Within PET-OMat-S (machine-learned potential), GaAl5PAs5 (space group No. 6) is found to have a volume per atom of 23.1 Å^3/atom.
LiPdAgIn intermetallic (space group No. 216) was studied in MACE-MPA-0 (machine-learned potential), where its volume per atom equals 17.1 Å^3/atom.
Within PBEsol+D3, SnGeSi2O8 (space group No. 1) is found to have a volume per atom of 15.2 Å^3/atom.
the tantalum titanium oxide TaTi3O8 (space group No. 47) was studied in MACE-MPA-0 (machine-learned potential), where its volume per atom equals 11.1 Å^3/atom.
SnGeSi4 (space group P-1) was studied in GFN1-xTB (tight binding), where its volume per atom equals 23.7 Å^3/atom.
Within PBE+D3(BJ), In3GaTeSe3 (space group No. 8) is found to have a volume per atom of 29.6 Å^3/atom.
Within MACE-MPA-0+D3(BJ) (machine-learned potential), GaAl2N3 (space group Imm2) is found to have a volume per atom of 10.8 Å^3/atom.
Within vdW-DF, Mg3ZnSi2O8 (space group No. 164) is found to have a volume per atom of 11.2 Å^3/atom.
Cu2Ag3Al (space group P2/m) was studied in LDA, where its volume per atom equals 14.3 Å^3/atom.
GePbCSn (space group No. 160) was studied in PBE+D3(BJ), where its volume per atom equals 24.3 Å^3/atom.
1T-HfS2 was studied in PET-OMAD-S+D3(BJ) (machine-learned potential), where its volume per atom equals 20.3 Å^3/atom.
Within r2SCAN, rock-salt CdS (space group No. 225) is found to have a volume per atom of 20.3 Å^3/atom. Experiment gives CdS (F-43m) a volume of 24.81 Å³/atom (diffraction).
Within EAM (force field), Ta (space group No. 229) is found to have a volume per atom of 18.0 Å^3/atom. In experiments on it, the volume is 18.06 Å³/atom (diffraction).
Within PBE+D3(BJ), Zn4SnSiGe2N8 (space group P1) is found to have a volume per atom of 11.8 Å^3/atom.
Within PBEsol, orthorhombic LaScO3 is found to have a volume per atom of 13.1 Å^3/atom. As measured, it has a volume of 13.31 Å³/atom (diffraction).
Within PBE, W3Ge2Si4 (space group No. 42) is found to have a volume per atom of 14.3 Å^3/atom.
Within PBE, ScAl3N4 (space group P-43m) is found to have a volume per atom of 11.6 Å^3/atom.
Within SevenNet-l3i5 (machine-learned potential), inverse Heusler Mn2RuSi (space group No. 216) is found to have a volume per atom of 12.2 Å^3/atom.
Within MACE-MPA-0 (machine-learned potential), Hf4TiSnSiGeO16 (space group Pmmm) is found to have a volume per atom of 11.4 Å^3/atom.
Within PBEsol, the indium aluminum nitride InAl2N3 (space group No. 36) is found to have a volume per atom of 11.9 Å^3/atom.
Cd3Zn3S4Se2 (space group No. 156) was studied in PBEsol, where its volume per atom equals 23.1 Å^3/atom.
the potassium sodium titanium oxide KNaTiO3 (space group No. 15) was studied in AM05, where its volume per atom equals 14.5 Å^3/atom.
Within SevenNet-l3i5 (machine-learned potential), L12 Ag3Au (space group Pm-3m) is found to have a volume per atom of 18.0 Å^3/atom.
the indium aluminum gallium phosphide In2AlGaP4 (space group No. 8) was studied in PBE, where its volume per atom equals 23.5 Å^3/atom.
Within PBE, GeSi5P8 (space group No. 6) is found to have a volume per atom of 20.7 Å^3/atom.
Within PET-OMAD-S (machine-learned potential), RuPb2 intermetallic (space group No. 136) is found to have a volume per atom of 25.6 Å^3/atom.
Within PBEsol, In4Sb3P (space group No. 215) is found to have a volume per atom of 32.2 Å^3/atom.
Within PBEsol, CuAu-ordered InGaSb2 is found to have a volume per atom of 31.6 Å^3/atom.
GeC7 (space group No. 38) was studied in PBE, where its volume per atom equals 7.3 Å^3/atom.
rock-salt CdO was studied in PBEsol, where its volume per atom equals 12.9 Å^3/atom. As measured, it has a volume of 12.94 Å³/atom (diffraction).
MnP-type WP (space group Pnma) was studied in SevenNet-l3i5 (machine-learned potential), where its volume per atom equals 14.7 Å^3/atom. Experiment gives it a volume of 14.39 Å³/atom (diffraction).
SiGe3 (space group No. 156) was studied in PBEsol, where its volume per atom equals 22.5 Å^3/atom.